{"formula": "RuCoIr2Si8", "sg": "P2/m", "xc": "PET-OMat-S (machine-learned potential)", "average volume per atom [Å³/atom]": 14.9}
{"formula": "PtSn", "sg": "No. 221", "xc": "LDA", "average volume per atom [Å³/atom]": 17.9, "experiment": "PtSn (P63/mmc): volume = 19.81 Å³/atom (diffraction)"}